Compound & Space group & System & Theory & Remark & Result & measured \\
\hline
ordered TiSi0.75Ge0.25 & P2/m, no. 10 & uniaxial strain ε = +1.5% along [100] & WC & - & V/N 14.8 Å³/atom & - \\
Sc5AgSe8 (scandium silver selenide) & I-4, no. 82 & - & r2SCAN & - & V/N 23.7 Å³/atom & - \\
Cu & Im-3m & - & r2SCAN & - & crystallographic density D_x 9.199 g/cm^3; avg. NN distance r_NN 2.461 Å; unit cell dimension a 2.841 Å; ⟨d_NN⟩ (Cu site, 8-fold coordination) 2.461 Å & Cu (fcc, Fm-3m): density 8.89 g/cm³ (293 K) \\
Pt3S2Se2Te2 & P3m1, no. 156 & uniaxial strain ε = +3% along [11-20] & LAK & - & density of states within about 0.2 eV of the Fermi energy 0.235 states/eV per atom & - \\
akimotoite (MgSiO3) & R-3 & +3% biaxial strain in the (11-20) plane, other dimensions held & PBEsol & - & lowest photon energy hν with α ≥ 10 μm⁻¹ 6.274 eV; R(589 nm) 8.533 %; n at 589 nm 1.825; k (589 nm) 0.000; n at 193 nm 2.121; k (193 nm) 0.169 & unstrained MgSiO3 (phase not stated): refractive index 1.65 (at 589 nm) \\
calcium pyrotantalate & Fd-3m, no. 227 & - & vdW-DF2 & - & ΔH_f -3.46 eV/atom & - \\
FrAgSnCl2F4 & C2, no. 5 & +0.8% (001) biaxial strain & r²SCAN+rVV10 & - & V/N 24.9 Å³/atom & - \\
Sc2CuInO5 (scandium copper indium oxide) & P3m1, no. 156 & - & TPSSh & doubtful: the run may have ended in a false, metastable or unconverged electronic or spin state & calculated bandgap energy 0.27 eV & - \\
L12 FePt3 & - & - & LDA & not the ground state & density of states within about 0.2 eV of the Fermi energy 1.289 states/eV per atom; average band velocity magnitude at E_F 3.011 10⁵ m/s; near-E_F spin polarization -41.55 %; maximum site-projected spin moment 2.984 Bohr magnetons; magnetocrystalline anisotropy energy E_MCA (positive favors an easy axis) 0.000 meV/atom; magnetocrystalline anisotropy energy density (positive for an easy axis) 0.000 MJ/m³ & ordered moment 3.3 μB (for Fe, in the phase with alternating ferromagnetic (110) sheets, on a bulk sample); FePt3 (chemically disordered, Fm-3m): magnetic anisotropy constant 0.006 MJ/m³ (film, uniaxial Ku, disordered by ion irradiation) \\
GdCoGe3 & I4mm & - & HSE06 & - & density of states within about 0.2 eV of the Fermi energy 0.246 states/eV per atom; near-E_F spin polarization -3.43 %; maximum site-projected spin moment 7.104 Bohr magnetons & - \\
C5FeO5 & C2/c, no. 15 & +2.4% (100) biaxial strain & r²SCAN+D3(BJ) & - & V/N 15.6 Å³/atom & unstrained C5FeO5 (C2/c): volume 16.01 Å³/atom (diffraction) \\
BaMo2O5 & C2/m & on the lattice of BaTi2O5 & r2SCAN & - & density of states within about 0.4 eV of the Fermi energy 0.360 states/eV per atom & - \\
Cd3Mg2STe4 & Cm, no. 8 & - & r²SCAN+rVV10 & doubtful: it includes the strain energy of another functional's geometry & ΔH_f -0.78 eV/atom & - \\
La2Pt5Si2 (lanthanum platinum silicide) & P4/mmm, no. 123 & - & PET-OMat-S (machine-learned potential) & - & ΔH_f -1.03 eV/atom & - \\
Ca2IrInO6 (calcium iridium indium oxide) & C2/m, no. 12 & cell parameters taken from Sr2IrInO6 & PBEsol & doubtful & near-E_F spin polarization -74.23 % & - \\
delta-tantalum(III) nitride & - & P = 2.5 GPa & OFR2 & - & V/N 10.5 Å³/atom & TaN (P6/mmm) at ambient pressure: volume 11.28 Å³/atom (diffraction) \\
intermetallic ThBi & P63/mmc, no. 194 & - & SOGGA11 & - & softest optical mode frequency at q = 0 (negative if unstable) 83.06 cm⁻¹ & - \\
LiAcFeH6 (lithium actinium iron hydride) & P3m1, no. 156 & uniaxial strain ε = -0.5% along [0001] & B3LYP & - & calculated bandgap energy 3.13 eV & - \\
intermetallic ScMnPd2 & P4/mmm, no. 123 & - & PBEsol & without LO-TO splitting & highest Γ-point phonon frequency 252 cm⁻¹ & - \\
Sc2Ag & I4/mmm & on the lattice of Sc2Zn & AM05 & - & density of states within about 0.2 eV of the Fermi energy 1.887 states/eV per atom; average band velocity magnitude at E_F 1.911 10⁵ m/s & - \\
Mn4Se3S & P-43m & - & PBEsol & not the ground state & V/N 23.4 Å³/atom & - \\
C6H4BrNO & P21, no. 4 & - & r²SCAN+D3(BJ) & - & Hill shear modulus 3.63 GPa; VRH Young's modulus 9.60 GPa; ν_H 0.322 & - \\
Cu2Ge & Pnma & - & TM & doubtful: it includes the strain energy of another functional's geometry & E − E(Fm-3m) -168.2 meV/atom & - \\
intermetallic NbCu7 & Fm-3m, no. 225 & - & LDA & doubtful: the smearing may have much effect on the result & density of states within about 0.2 eV of the Fermi energy 1.024 states/eV per atom; maximum site-projected spin moment 0.000 Bohr magnetons & - \\